Formula	Space group	System	experimental value	Theory	Remark	V/N [Å3/atom]
VTiSi4	F222	-	-	PBEsol	-	13.2
CdZnSn2O6	R3	-	-	RPBE+D3	-	12.7
hexagonal PtPdSi	P-62m	(0001) in-plane biaxial strain of -1%	-	PBE	-	14.6
tetragonal Zr2Ag	I4/mmm	at 1.5 GPa	Zr2Ag (I4/mmm) at ambient pressure: volume 21.08 Å³/atom (diffraction)	PBEsol	doubtful	20.3
cubic ordered GaP0.875As0.125	F-43m	(111) in-plane biaxial strain of +0.75%	-	GFN1-xTB (tight binding)	-	22.9
monoclinic HfWO5	Pm	(001) in-plane biaxial strain of +2%	-	PET-OMAD-S (machine-learned potential)	-	14.1
Mo2As2O	R-3m	+3% uniaxial strain along [0001]	-	PET-MAD-S 1.6 (machine-learned potential)	-	20.4
orthorhombic ordered Si0.5Ge0.5	Pmma	(010) in-plane biaxial strain of -3%	-	rSCAN	-	20.5
trigonal ordered InP0.5Sb0.5	P3m1	-	-	SevenNet-l3i5 (machine-learned potential)	-	31.6
tetragonal Sr2HfRuO6	P4/mmm	(100) in-plane biaxial strain of -0.8%	-	PBE	-	13.2
trigonal La5YO9	P3m1	(11-20) in-plane biaxial strain of -0.75%	-	MACE-MPA-0 (machine-learned potential)	-	16.0
cubic NaLaSn2O6	Fm-3m	at 2.5 GPa	-	r2SCAN	-	12.9
Na3RbF4	Pm-3m	-	-	PBE+D3	-	16.5
Pd3Ni5	Pm	-2.4% biaxial strain in the (001) plane	-	MEAM (force field)	-	12.3
orthorhombic YMn4Ni	Cmcm	-	-	PBE	-	15.9
trigonal PdAu2In	P3m1	at 8 GPa	-	PBE	-	17.5
tetragonal ordered Ni3Ge0.5Si0.5	P4/mmm	under uniaxial strain of +1% in the [001] direction	-	PBE	-	11.2
monoclinic Nb6C5	-	-	volume 12.00 Å³/atom (diffraction)	SevenNet-l3i5 (machine-learned potential)	-	12.4
tetragonal EuNi2Bi2	P4/nmm	-	-	PBE+U	-	22.8
cubic ordered InSb0.25As0.75	P-43m	-	-	PET-OMAD-S (machine-learned potential)	-	29.8
tetragonal ordered Sn0.125Si0.875	P-4m2	-	-	PBEsol	-	21.6
Y2ScInN4	C2/m	+2.4% uniaxial strain along [001]	-	LDA	-	12.9
rhombohedral indium sesquioxide	-	under uniaxial strain of +1.5% in the [11-20] direction	unstrained In2O3 (R-3c): volume 12.61 Å³/atom (diffraction)	PBEsol	-	12.8
trigonal GaScBN3	P3m1	-	-	PET-MAD-S 1.6 (machine-learned potential)	-	10.6
cubic CoHfF6	Fm-3m	-	-	LDA	-	15.3
tetragonal ordered Rb0.5Na0.5H	P4/mmm	-	-	PBE+SOC	-	22.0
tetragonal HgZn2Sn3P6	P-4m2	(001) in-plane biaxial strain of -3%	-	PET-OMat-S (machine-learned potential)	-	23.5
orthorhombic In2Ga2AlN5	Imm2	(001) in-plane biaxial strain of +1%	-	MACE-MPA-0 (machine-learned potential)	-	13.1
trigonal GaVCGe	P3m1	at 1.5 GPa	-	PET-OMat-S (machine-learned potential)	-	15.2
orthorhombic NbMoN2	Imm2	-	-	PBE	-	10.6
GaN (gallium(III) nitride)	-	-	volume 11.52 Å³/atom (diffraction)	LDA	-	11.1
BC2N	P2221	at 6 GPa	-	PBE	-	5.8